First-principles data

hybrid DFT (HSE06) run on Sr2OI2 [Ibam], +1% (100) biaxial strain finished: computed band-gap energy = 4.36 eV
DFT (r2SCAN) run on SnO2 [P1] finished: mean atomic volume = 27.5 Å^3/atom [observed: SnO2 (P42/mnm): volume 11.91 Å³/atom (diffraction)]
DFT (PBEsol) run on RuCo2Ag [P3m1] finished: ΔEf = 0.31 eV per atom
DFT (r2SCAN) run on Sc2InAlN4 [Cmmm] finished: lattice parameter a = 6.298 Å, cell parameter along the b axis = 8.931 Å, lattice constant c = 3.129 Å, D_calc = 5.430 g/cm^3, ⟨dNN⟩ = 2.174 Å, minimum first-shell distance around Sc = 2.221 Å
DFT (PBEsol) run on Ge3P4 [P31c] finished: ΔEf = 0.15 eV per atom
DFT (r2SCAN) run on Li3Tl [Fm-3m] (remark: without LO-TO splitting) finished: highest optical phonon frequency at Γ = 347 cm⁻¹
OFR2 run on CsBrF2 [R-3m] finished: CBM effective mass = 1.28 m₀
vdW-DF2 run on TaVGe [P4/nmm] (remark: doubtful: it includes the strain energy of another functional's geometry) finished: ΔEf = -0.07 eV per atom